Simulation summary

TaZrB4 (#191); DFT (r2SCAN); G: 230 GPa; Young's modulus E: 541 GPa
L12 InPt3; DFT (r2SCAN); G: 68 GPa; Young's modulus E: 185 GPa
Ag3V4O12 (P1); DFT (r2SCAN); G: 23 GPa; Young's modulus E: 62 GPa
Ga2Rh3Mn4 (#2); DFT (r2SCAN); G: 61 GPa; Young's modulus E: 160 GPa
hexagonal PdTe; DFT (r2SCAN); G: 20 GPa; Young's modulus E: 56 GPa
VPd15Se32 (#2); DFT (r2SCAN); G: 31 GPa; Young's modulus E: 77 GPa
Ga3CuBa (#63); r2SCAN+rVV10; G: 33 GPa; Young's modulus E: 84 GPa
Bi2Sr2S5 (#62); r2SCAN+rVV10; G: 20 GPa; Young's modulus E: 53 GPa
NP-SnPtLa; DFT (PBEsol); G: 36 GPa; Young's modulus E: 98 GPa
ScSe2S (#63); r2SCAN+rVV10; G: 32 GPa; Young's modulus E: 81 GPa
K2Ni2TeO6 (C2/m); r2SCAN+U; G: 47 GPa; Young's modulus E: 120 GPa
Sc3GeSe2 (Immm); DFT (r2SCAN); G: 57 GPa; Young's modulus E: 140 GPa
rock-salt EuTe (#225); r2SCAN+rVV10; G: 27 GPa; Young's modulus E: 65 GPa
Cu3Ni4GeV16O48 (#5); DFT (r2SCAN); G: 31 GPa; Young's modulus E: 82 GPa
hexagonal GaNaCs2F6; r2SCAN+rVV10; G: 22 GPa; Young's modulus E: 56 GPa
Hf4ZnN3 (#194); DFT (r2SCAN); G: 116 GPa; Young's modulus E: 291 GPa
ordered W0.25Mo0.75 (#225); DFT (r2SCAN); G: 136 GPa; Young's modulus E: 352 GPa
NiBaGe (#62); DFT (r2SCAN); G: 22 GPa; Young's modulus E: 57 GPa
cubic ZrBaO3; r2SCAN+rVV10; G: 103 GPa; Young's modulus E: 256 GPa [lab value: shear modulus 103 GPa (cubic perovskite), Young's modulus 243 GPa]
Ir5VSc2B2 (#127); DFT (r2SCAN); G: 121 GPa; Young's modulus E: 314 GPa
Be3Nb3B (#227); DFT (r2SCAN); G: 67 GPa; Young's modulus E: 176 GPa
Ga6PtRu5 (#71); DFT (r2SCAN); G: 103 GPa; Young's modulus E: 268 GPa
AlGaSrTe4 (#125); r2SCAN+rVV10; G: 18 GPa; Young's modulus E: 44 GPa
SmNaF4 (#1); DFT (r2SCAN); G: 42 GPa; Young's modulus E: 107 GPa
rock-salt ZrS (Fm-3m); DFT (r2SCAN); G: 58 GPa; Young's modulus E: 154 GPa
ordered Hg0.8Cd0.2Te (#119); r2SCAN+rVV10; G: 13 GPa; Young's modulus E: 36 GPa [lab value: Hg0.8Cd0.2Te (alloy, F-43m): Young's modulus 48.1 GPa (single crystal, (111) face, Bridgman-grown)]
PbBaSi2O6 (#4); r2SCAN+rVV10; G: 27 GPa; Young's modulus E: 68 GPa
NbHfB3 (#63); DFT (PBEsol); G: 234 GPa; Young's modulus E: 544 GPa
Nb3C2 (#70); DFT (r2SCAN); G: 120 GPa; Young's modulus E: 307 GPa
Ti15VO24 (P1); r2SCAN+U; G: 74 GPa; Young's modulus E: 198 GPa
Ni6Ca3SiB2 (#166); DFT (r2SCAN); G: 60 GPa; Young's modulus E: 153 GPa
Eu4Sb2O (I4/mmm); r2SCAN+rVV10; G: 32 GPa; Young's modulus E: 80 GPa